When unstrained MoP (P-6m2) is measured, the highest zone-centre phonon is 409 cm⁻¹ (single crystal, Raman at room temperature). WC-type molybdenum phosphide (shear strain of +2.25% between the [11-20] and [1-100] directions) was studied in MACE-MPA-0 (machine-learned potential) (remark: without LO-TO splitting), where its highest phonon wavenumber at q = 0 (without LO–TO splitting) equals 231 cm^-1.
Within PBEsol, ZnNb4C2P (P-6m2) is found to have a resistivity ρ at 300 K of 28 μΩ-cm.
WSc5YO12 (P1) (ε_biax = -2% in the (001) plane) was studied in r2SCAN, where its total energy per atom referenced to zero strain equals 9.084 meV per atom and its average of the two in-plane principal stresses (tension taken as positive) equals -6.339 GPa.
TlFeB2O6 (R-3) was studied in r2SCAN (remark: not the ground state), where its me* equals 1.26 m_0.
Within r2SCAN, In3P2As (Pmn2_1) is found to have a calculated density of 5.004 g/cm³, an average nearest-neighbor distance of 2.569 Å, a lattice parameter a of 4.224 Å, a b-axis length of 12.68 Å, a unit-cell edge length c of 5.962 Å and an average distance from the In site to its 4 nearest neighbors of 2.586 Å.
C2HgN2Te2 (P2_1/c) was studied in BEEF-vdW (remark: doubtful), where its me* equals 1.23 m_0.
SrCu2O2 (I41/amd) (+2% uniaxial strain along [001], other dimensions held) was studied in r2SCAN, where its total energy per atom referenced to zero strain equals 3.584 meV per atom and its uniaxial stress (tension positive) equals 3.773 GPa.
ZnCd3Te3S (Pmm2) (uniaxial [001] strain of +2%, laterally clamped) was studied in Stillinger-Weber (force field), where its min. optical phonon freq. at Γ (imag. as negative) equals 56.58 cm^-1.
Within r2SCAN+D4, In2Cd3ZnP2N8 (P1) (remark: doubtful) is found to have a ⟨ε∞⟩ of 5.865 and a n_avg (long-wavelength limit, mean over directions) of 2.422.
Within r2SCAN, GaNiO3 (P6_3/mmc) (ε_biax = +1% in the (11-20) plane) is found to have a min. optical phonon freq. at Γ (imag. as negative) of 87.41 cm^-1.
AlAgCo2 (P3m1) (uniaxial strain ε = +1% along [1-100]) was studied in HSE06, where its magnetic moment per atom equals 1.0 μ_B/atom.
Within r2SCAN+SOC, Zr2BaNaO6 (P4/mmm) is found to have an average volume per atom of 15 A^3/atom.
Within HSE06, tungsten diboride (Pmmn) is found to have a DOS within ~0.2 eV of EF of 0.121 states/eV per atom.
Within PBEsol, V4CN3 (P2/m) (fixed Nb4CN3 cell) is found to have a DOS within ~0.2 eV of EF of 0.742 states/eV per atom.
Within TASK, Al3GaIn4P8 (I-4m2) is found to have a me* of 0.29 m_0.
Within r2SCAN, SnCdAg2S4 (Pm) (uniaxial [100] strain of +4.5%, laterally clamped) is found to have a min. optical phonon freq. at Γ (imag. as negative) of 30.54 cm^-1.